DFT results

| Compound | Symmetry | Case | measured | Functional | Remark | Calculated smallest direct gap [eV] |
|---|---|---|---|---|---|---|
| Ga2TiO5 | C2/c | +0.8% uniaxial strain along [010] | - | PBE0 | - | 4.885 |
| ordered Cd0.25Hg0.25Zn0.5Te | I-4 | +0.75% uniaxial strain along [110] | - | HSE06@PBE | - | 1.314 |
| ordered Sn0.5Ge0.5O2 | Cmmm | +2% biaxial strain in the (001) plane | - | HSE03 | - | 2.396 |
| ordered In0.5Ga0.5N | P3m1 | +2% biaxial strain in the (10-10) plane | In0.5Ga0.5N (alloy, wurtzite, P63mc): band gap = 1.75 eV (film, 295 K, optical absorption) | GW (G₀W₀@PBE) | - | 0.474 |
| 3C-SiC | F-43m | - | smallest direct gap = 6.0 eV (cubic, 300 K) | GW (G₀W₀@LDA) | - | 5.713 |
| HfZr2O6 | I4/mmm | at 6 GPa | - | HSE06@PBE | - | 5.569 |
| ordered Na0.5Li0.5TaO3 | R3 | -4.5% uniaxial strain along [11-20], other dimensions held | - | HSE06@PBE | - | 5.279 |
| ordered In0.5Ga0.25Al0.25N | Cm | +1.5% uniaxial strain along [100] | - | HSE06@PBE | - | 1.511 |
| Ge2SbAsTe5 | P3m1 | +1.6% biaxial strain in the (0001) plane | - | GLLB-SC | - | 0.441 |
| Pb2TiSnO6 | Pmm2 | +1.5% biaxial strain in the (001) plane | - | DFT-LDA | - | 2.118 |
| HfZr3O8 | P-42m | - | - | PBE0@PBE | - | 6.987 |
| LaYAl2O6 | P-3m1 | - | - | HSE06@PBE | - | 5.285 |
| CdMg5S6 | Cmm2 | - | - | rev-vdW-DF2 | - | 0.530 |
| Mg2SnCdO4 | Cm | on the lattice of Mg2SnGeO4 | - | DFT (PBE) | - | 0.695 |
| ZrSe2 | P21/c | - | ZrSe2 (P-3m1): smallest direct gap = 1.61 eV | HSE06@PBE | - | 1.444 |
| beta-tridymite SiO2 | P63/mmc | +1.6% uniaxial strain along [0001], other dimensions held | unstrained SiO2 (P42/mnm): optical gap = 8.75 eV (single crystal, 290 K, optical absorption threshold) | HSE06@PBE | - | 7.067 |
| K2TaNbO6 | R3m | at 6 GPa | - | DFT (PBEsol) | - | 1.859 |
| WS2 | P63/mmc | - | smallest direct gap = 1.97 eV (roughly, as the A exciton's energy, at an unstated temperature, by spectroscopic ellipsometry, on exfoliated multilayer flakes) | rSCAN | - | 1.947 |
| GaAs | - | +3% uniaxial strain along [110] | unstrained GaAs (cubic, F-43m): band gap = 1.4 eV (298 K) | DFT (PBE) | doubtful: the gap is so narrow that the bands may be crossed or inverted | 0.085 |
| AgNbCl6 | - | nanosheet | - | DFT (PBEsol) | - | 1.440 |
| Janus SnSSe | P3m1 | +3.6% uniaxial strain along [11-20], other dimensions held | - | HSE06 hybrid DFT | - | 1.682 |
| GeC7 | P-43m | -0.5% biaxial strain in the (001) plane | - | HSEsol | - | 3.361 |
| ordered Al0.5In0.5N | P4/mmm | - | Al0.5In0.5N (alloy, wurtzite, P63mc): optical gap = 2.56 eV (film, sputtered on sapphire, degenerate n-type 10^20-10^21 cm-3, Burstein-Moss shifted) | LDA+SOC | - | 2.365 |
| Al5P4As | I-4 | -3% biaxial strain in the (001) plane | - | GW (G₀W₀@PBE) | - | 2.336 |
| BaLa2ZrO6 | P21/c | -3% uniaxial strain along [010] | - | HSE06 hybrid DFT | - | 3.812 |
| GaAl5N6 | P31m | +2% biaxial strain in the (11-20) plane | - | GW (G₀W₀@PBEsol) | - | 4.878 |
| As4S3Se3 | - | sheet | - | SCAN | - | 1.266 |
| InGa5N6 | Cm | -1.5% biaxial strain in the (001) plane, other dimensions held | - | DFT (PBEsol) | - | 1.376 |
| ordered MoS1.5Te0.25Se0.25 | - | nanosheet, +3% biaxial strain in its plane | - | DFT (PBEsol) | - | 1.362 |
| ordered AlAs0.5Sb0.5 | R3m | +2.4% biaxial strain in the (10-10) plane, other dimensions held | - | PBEsol+D3 | - | 0.162 |
| ordered Ga0.5Al1.5O3 | Pm | - | Ga0.5Al1.5O3 (alloy, R-3c): band gap = 7.88 eV (film, XPS energy-loss onset) | PBE0@PBE | - | 5.476 |
| Nb2O5 | Pmm2 | -0.5% biaxial strain in the (010) plane | unstrained Nb2O5 (orthorhombic, Pbam): band gap = 3.5 eV | DFT-LDA | - | 2.007 |